Simulation summary

r2SCAN+U gives KCu3Ni3ScP8O28 in P1 a largest atomic magnetic moment of 1.74 Bohr magnetons, a μ_0M_s of 0.02 T and an energy by which FM order is favored over the best competing order of -7.4 meV per magnetic atom.
DFT (r2SCAN) predicts that the (102) facet of Be2GeSiN4 in I-42m has an ionization potential of 6.31 eV.
r2SCAN+rVV10 gives NiFeTiZrSb2 in P21/m a largest atomic magnetic moment of 2.34 Bohr magnetons, a μ_0M_s of 0.00 T, an unsigned degree of spin polarisation at EF of 0.00 % and an energy by which FM order is favored over the best competing order of -5 meV per magnetic atom.
DD-RSH-CAM with spin-orbit coupling gives WBeO4 in Pm-3n a calculated band gap of 9.88 eV.
DFT (r2SCAN) gives the (11-20) surface of Fe8Ga in R-3 a surface energy of 2.45 J/m^2.
r2SCANh gives Ag3CuIn2S6O24 in P-1 a ρ_calc of 4.23 g/cm3 and a formation energy ΔEcp relative to the most competing phases of 9 meV per atom.
r2SCAN+rVV10 gives Zn2AsI in I-42d a K0 of 43 GPa.
G0W0 with spin-orbit coupling gives BiNaS2 in R-3m a calculated band gap of 1.72 eV. In the lab, BiNaS2 (alloy, Fm-3m) shows a band gap of 1.4 eV (nanostructure, optical absorption).
r2SCAN+rVV10 predicts that AgTa4Se2 in P-4m2 has a net magnetization of 0.00 Bohr magnetons per atom.
r2SCAN+rVV10 predicts that Bi4Cu4O4S5 in P4/mmm has a ρ_calc of 7.60 g/cm3, a formation energy ΔEcp relative to the most competing phases of 63 meV per atom, an atomization energy per atom of 3.87 eV per atom and a density of states at the Fermi level of 0.25 per eV per atom.
r2SCAN+rVV10 gives K2Ca3Rh9P7 in P-6 a ρ_calc of 5.93 g/cm3, an atomization energy per atom of 4.88 eV per atom and a density of states at the Fermi level of 0.418 per eV per atom.
DFT (r2SCAN) predicts that the (110) surface of Al2SbP in I-42d has an ionization potential of 5.48 eV.
DFT (r2SCAN) gives Zn7Mg13Sb4O28F4 in I-42m an E_f of -2.37 eV per atom.
hybrid DFT (HSE06) predicts that Be6NaBr13 in R-3 has a calculated band gap of 4.33 eV.
DFT (r2SCAN) predicts that Nb14BeAl6C7 in P63/m has an atomic volume of 14.4 A^3/atom.
r2SCAN+rVV10 predicts that Pd2Mn3 in Cmcm has a net magnetization of 0.00 Bohr magnetons per atom.
r2SCAN+D4 predicts that Pt5Te7 in P3m1 has an E_f of -0.20 eV per atom.
DFT (r2SCAN) predicts that In2CdCsAs3 in P42/mmc has an E_f of -0.47 eV per atom.
DFT (r2SCAN) gives Bi3AsO6 in P21 a net magnetization of 0.00 Bohr magnetons per atom.
DFT (r2SCAN) gives MnNbSi in P-62m an elastic shear modulus of 109 GPa and an elastic modulus of 266 GPa.
DFT (r2SCAN) predicts that Ni2GeTe in P3m1 has an atomic volume of 16.6 A^3/atom.
DFT (r2SCAN) gives SnZnK2O3 in P213 an E_f of -1.52 eV per atom.
hybrid DFT (HSE06) predicts that AlSiAsO6 in P42nm has a calculated band gap of 4.74 eV.
DFT (r2SCAN) predicts that Y14LiNaSi16 in Pmm2 has a net magnetization of 0.00 Bohr magnetons per atom.
DFT (r2SCAN) predicts that Cs5Rb10Cu15SbO40As9 in Cm has a K0 of 25 GPa.
DFT (r2SCAN) gives Zr18Na8N27 in P-3m1 a ρ_calc of 5.22 g/cm3, a formation energy ΔEcp relative to the most competing phases of 40 meV per atom, an atomization energy per atom of 6.10 eV per atom and a density of states at the Fermi level of 0.25 per eV per atom.
r2SCAN+rVV10 gives N3H12Ti4O6F7 in C2 a net magnetization of 0.00 Bohr magnetons per atom.
RPBE gives Mg2RhAgSb2 in I-42d an adsorption energy of CO calculated with the RPBE functional of -1.31 eV.
DFT (r2SCAN) gives H_{i} in MgScSbTe in P4/mmm a H binding energy (one added atom) of -1.13 eV, a volume change on inserting one H atom of 3.1 Å³ and a H-induced change in net cell magnetic moment (one atom added) of 0.00 Bohr magnetons.
r2SCAN+rVV10 predicts that Cu3Ti-type SnCu3 has an atomic volume of 13.8 A^3/atom. As measured, SnCu3 (Pmmn) has a volume of 14.05 Å³/atom (diffraction).
DFT (r2SCAN) predicts that lacunar spinel V4GaSe8 in F-43m has an atomic volume of 20.4 A^3/atom. In the lab, V4GaSe8 (F-43m) shows a volume of 20.02 Å³/atom (diffraction).
hybrid DFT (HSE06) predicts that VMg2O3 in I4/mmm has a calculated smallest direct band-gap energy Eg,dir of 3.71 eV.